First-principles data

Formula & Symmetry & Functional & Computed least direct gap [eV] & measured \\
\hline
Ca2 N2 Zn1 & I4/mmm & HSE06 & 1.97 & smallest direct gap = 1.9 eV (crystalline Ca2 N2 Zn1, powder) \\
dipotassium trisulfide (K2S3) & Cmc21 & HSE06 & 2.42 & - \\